[HSE] tetragonal SeTl (space group I4/mcm, tetragonal): calculated direct band gap = 1.08 eV; vs experiment: smallest direct gap = 0.99 eV (in the basal plane, polarised optical measurement)
[HSE] Cs2F6GaLi (space group Fm-3m, cubic): calculated direct band gap = 8.47 eV
[HSE] OsSbSe (space group P21/c, monoclinic): calculated direct band gap = 1.93 eV
[r2SCAN+rVV10] AlHO2 (space group R3m, rhombohedral): calculated direct band gap = 6.89 eV
[HSE] Ag3PS4 (space group Pmn21, orthorhombic): calculated direct band gap = 2.21 eV, D_calc = 4.56 g/cm³, formation energy ΔE_cp relative to the most competing phases = -39 meV per atom; vs experiment: optical gap = 2.43 eV (at room temperature, by diffuse reflectance)
[HSE] Tl2CaO2 (space group R-3m): calculated direct band gap = 2.40 eV
[HSE] Cs3K(TeO3)2 (space group P-3m1): calculated direct band gap = 4.75 eV
[HSE] K2Ge3O7 (space group P42/mnm): calculated direct band gap = 4.49 eV
[HSE] Li2MgSiTe4 (space group I-42m, tetragonal): calculated direct band gap = 2.30 eV, calculated fundamental gap including spin–orbit effects = 2.02 eV
[HSE] CaI2S3Sb2 (space group C2/m, monoclinic): calculated direct band gap = 2.01 eV
[HSE] BaMg2Sb2 (space group P-3m1, trigonal): calculated direct band gap = 2.11 eV, calculated fundamental gap including spin–orbit effects = 1.14 eV
[r2SCAN+rVV10] KPb2SbTe4 (space group C2/m, monoclinic): calculated direct band gap = 0.90 eV
[HSE] Ca4F18Hg3Zn4 (space group P-1, triclinic): calculated direct band gap = 3.43 eV
[HSE] Cs2Se (space group Pnma, orthorhombic): calculated direct band gap = 2.76 eV
[HSE] BrCdF2Tl (space group P4mm, tetragonal): calculated direct band gap = 4.22 eV
[HSE] AlKO4Si (space group I-4, tetragonal): calculated direct band gap = 6.49 eV